formula  space group  system  method  remark  result  observed
Y6ScInN8  P2/m  +1.6% uniaxial strain along [100]  PET-OMat-S (machine-learned potential)  -  energy relative to the unstrained cell 2.813 meV/atom; uniaxial stress, positive in tension 3.944 GPa  -
SbOI  P4/nmm  -  HSE03  -  calculated band gap 1.79 eV  -
half-Heusler VCoGe  -  -  WC  -  lowest optical phonon at the zone centre (negative if imaginary) 256.9 cm⁻¹  -
Tb2O3  P-3m1  +2% biaxial strain in the (0001) plane, other dimensions held  GGA-PBEsol  -  net moment 2.40 μB per atom  -
laitakarite (Bi4Se3)  -  -  GGA-PBEsol  -  energy of formation -0.27 eV per atom  -
Zr12AlGaO2  R-3  +1.5% biaxial strain in the (0001) plane, other dimensions held  r²SCAN  -  density of states within about 0.4 eV of the Fermi level 0.816 states/eV per atom; energy relative to the unstrained cell 6.729 meV/atom; mean in-plane stress, positive in tension 3.679 GPa  -
In2Ga2NSb3  P3m1  -  r²SCAN  -  density of states within about 0.2 eV of the Fermi level 0.241 states/eV per atom  -
MnFe3PtNi3  Cm  [010], [001] shear strain component = +2.4%  GGA-PBEsol  not the ground state  net moment 1.47 μB per atom  -
Na4K2I5Cl  C2/m  -  DSH  -  calculated smallest direct gap 5.881 eV  -
wurtzite MnTe  P6_3mc  -  LDA  not the ground state  density of states within about 0.2 eV of the Fermi level 0.756 states/eV per atom; mean Fermi velocity 1.405 10⁵ m/s; spin polarisation near the Fermi level -70.08 %; largest spin moment on one atom 4.175 μB  MnTe (hexagonal NiAs type, P63/mmc): ordered moment 4.8 μB (for Mn, neutron diffraction)
ordered Si0.5Ge0.5O2  I-4  [100], [001] shear strain component = +1.8%  HSE  -  calculated smallest direct gap 6.845 eV; energy relative to the unstrained cell 0.213 meV/atom; shear stress 0.439 GPa  -
In5N2As2Sb  R3m  -2% uniaxial strain along [0001]  r²SCAN  -  mean transverse strain 0.584 %  -
HfSn2PtS8  P3m1  under biaxial strain of +2.4% in the (0001) plane  r2SCAN+rVV10  -  strain normal to the (0001) plane -2.028 %  -
Y2Cu4As5  I4/mmm  uniaxial strain ε = +1.6% along [110]  r2SCAN+SOC  -  calculated band gap 0.00 eV  -
ZrHfSi  I4/mmm  -  WC  -  energy of formation -0.71 eV per atom  -
Ag4Fe2Sn2Se7S  Pm  at a pressure of 2 GPa  r²SCAN  -  largest spin moment on one atom 3.350 μB  -